Calculated properties

crystal; space group; system; functional; remark; result; experiment
NaCl-type cadmium(II) selenide; -; -; HSEsol; -; calculated electronic band gap 0.2 eV; CdSe (P63mc): band gap = 1.8 eV (0 K)
In4LiI5; R-3m; -; DFT-PBEsol; without LO-TO splitting; highest Γ-point phonon frequency 212 cm-1; -
hexagonal PdS2V; P-6m2, no. 187; -; AM05; -; enthalpy of formation -0.8 eV/atom; -
tetragonal AuGaSe2; P42/m, no. 84; -; PET-OMAD-S (machine-learned potential); without LO-TO splitting; highest Γ-point phonon frequency 273 cm-1; -
rhombohedral F6FrPt; R-3m, no. 166; under biaxial strain of -1% in the (0001) plane; vdW-DF-cx; -; average DOS within approximately ±0.2 eV of the Fermi level 1.602 states/eV per atom; -
tetragonal BGaIrNi2; P4/mmm, no. 123; -; DFT-PBEsol; -; enthalpy of formation -0.2 eV/atom; -
ScNi4Cd; F-43m; on the lattice of ScNi4Zn; SCAN; -; average DOS within approximately ±0.2 eV of the Fermi level 0.570 states/eV per atom; -
YAg2Al; Fm-3m; -; r2SCAN+SOC; -; "average DOS within approximately ±0.2 eV of the Fermi level 0.337 states/eV per atom; mean Fermi velocity ⟨vF⟩ 7.089 10⁵ m/s"; -
tetragonal HgSb4Sn2Zn; I-4, no. 82; -; DFT-PBEsol; -; calculated electronic band gap 0.0 eV; -
hexagonal Mo2P3; P-6m2, no. 187; -; MACE-MPA-0 (machine-learned potential); -; enthalpy of formation -0.5 eV/atom; -
In2Ga2AsSb3; P-4m2; on the lattice of In2Al2AsSb3; HSEsol; without LO-TO splitting; highest Γ-point phonon frequency 225 cm-1; -
Hg2Zn3S2Te3; R3m; -; PET-OMat-S (machine-learned potential); -; average volume per atom 28 Å^3/atom; -
hexagonal Ba4O9Ta2; P63/m, no. 176; -; DFT-PBEsol; -; average volume per atom 17 Å^3/atom; volume = 17.83 Å³/atom (diffraction)
orthorhombic AlOPZn; Pca21, no. 29; -; DD-r2SCANH; -; calculated min. direct gap 2.760 eV; -
chalcopyrite zinc tin diphosphide; I-42d, no. 122; +2.4% (100) biaxial strain, out-of-plane dimension fixed; DD-r2SCANH+SOC; -; calculated electronic band gap 1.3 eV; unstrained ZnSnP2 (I-42d): band gap = 1.45 eV (298 K)
orthorhombic O3PtSr; Imma, no. 74; -; HLE17; -; hole effective mass (harmonic mean over directions) 1.910 mₑ; -
tetragonal As4In2MgSn; I-42m, no. 121; at p = 0.5 GPa; DFT-PBEsol; -; lowest optical-branch frequency at the BZ center (negative for an imaginary mode) 51.58 cm-1; -
orthorhombic Br2I4Li5Na; Cmmm, no. 65; -; AM05; doubtful: it includes the strain energy of another functional's geometry; enthalpy of formation -1.3 eV/atom; -
orthorhombic NNiTi3; Cmcm, no. 63; -; optB88-vdW; -; calculated electronic band gap 0.0 eV; -
ω-Nb; P6/mmm; -; DFT-r2SCAN; -; "lattice parameter along the a axis 4.885 Å; unit-cell parameter c 2.666 Å; theoretical density 8.401 g/cm³; mean NN distance 2.666 Å"; Nb (Im-3m): density = 8.57 g/cm³ (at STP)
CuAl2-type iron digermanide; -; uniaxial [001] strain of -2.4%, laterally clamped; r2SCAN+rVV10; -; net magnetization 0.5 μB/atom; -
rhombohedral Al2B4Hf3; R32, no. 155; uniaxial [1-100] strain of +1.6%, laterally clamped; DFT-PBEsol; -; calculated electronic band gap 0.0 eV; -
CaAl2Si2-type As2BaCd2; P-3m1, no. 164; -; DFT-r2SCAN; doubtful: two programs disagree under PBEsol; "direction-averaged lattice contribution to the thermal conductivity at 300 K 3.512 W/(m K); κph ∥ c at 300 K 2.931 W/(m K); isotropic average of the lattice thermal conductivity tensor at 300 K in the absence of isotopic disorder 3.546 W/(m K)"; thermal conductivity = 2.8 W/(m K) (polycrystal, 300 K, less the electrons' part)
Rb5NaO2Te; P4/mmm; -; SevenNet-l3i5 (machine-learned potential); -; "elastic stiffness c44 6.79 GPa; Poisson's ratio (Voigt–Reuss–Hill average) 0.301; longitudinal acoustic velocity (polycrystalline average) 2.913 km/s; polycrystalline shear wave velocity 1.555 km/s; Debye temperature from elastic wave velocities 156.2 K"; -